Calculated properties

first-order quasi-harmonic phonons in HSE06 (with r2SCAN's k-mesh correction) run on phenacite (beryllium silicate) finished: vibrationally corrected HSE06 volume V at T = 300 K = 8.89 Å^3/atom, fraction of the positive contribution to thermal expansion canceled by modes with negative Grüneisen parameters at 300 K (HSE06) = 4 % [lab value: volume = 8.75 Å³/atom (298 K, diffraction)]
first-order quasi-harmonic phonons in HSE06 (with r2SCAN's k-mesh correction) run on Ag₂ZnSiS₄ (Pc) finished: vibrationally corrected HSE06 volume V at T = 300 K = 21.43 Å^3/atom, fraction of the positive contribution to thermal expansion canceled by modes with negative Grüneisen parameters at 300 K (HSE06) = 4 %
first-order quasi-harmonic phonons in HSE06 (with r2SCAN's k-mesh correction) run on Mg₄B₆O₁₂S (I4̄3m) finished: vibrationally corrected HSE06 volume V at T = 300 K = 9.93 Å^3/atom, fraction of the positive contribution to thermal expansion canceled by modes with negative Grüneisen parameters at 300 K (HSE06) = 20 %, linear thermal expansion coefficient along the a axis at 300 K (HSE06) = 2.7 ppm/°C, HSE06 αb at 300 K = 2.7 ppm/°C, thermal expansion coefficient along the c axis at 300 K (HSE06) = 2.7 ppm/°C, CLTE in the direction of lowest expansion (HSE06, 300 K) = 2.7 ppm/°C
first-order quasi-harmonic phonons in HSE06 (with r2SCAN's k-mesh correction) run on Sr2Ca2Dy2NiAl2O11 (C2/m) finished: vibrationally corrected HSE06 volume V at T = 300 K = 12.17 Å^3/atom, fraction of the positive contribution to thermal expansion canceled by modes with negative Grüneisen parameters at 300 K (HSE06) = 0.00 %
first-order quasi-harmonic phonons in HSE06 (with r2SCAN's k-mesh correction) run on CaB₂C₁₄ (Fmm2) finished: vibrationally corrected HSE06 volume V at T = 300 K = 11.76 Å^3/atom, fraction of the positive contribution to thermal expansion canceled by modes with negative Grüneisen parameters at 300 K (HSE06) = 17 %
first-order quasi-harmonic phonons in HSE06 (with r2SCAN's k-mesh correction) run on Na7BiMg2HgTeO12 (P2) finished: vibrationally corrected HSE06 volume V at T = 300 K = 12.32 Å^3/atom, fraction of the positive contribution to thermal expansion canceled by modes with negative Grüneisen parameters at 300 K (HSE06) = 0.00 %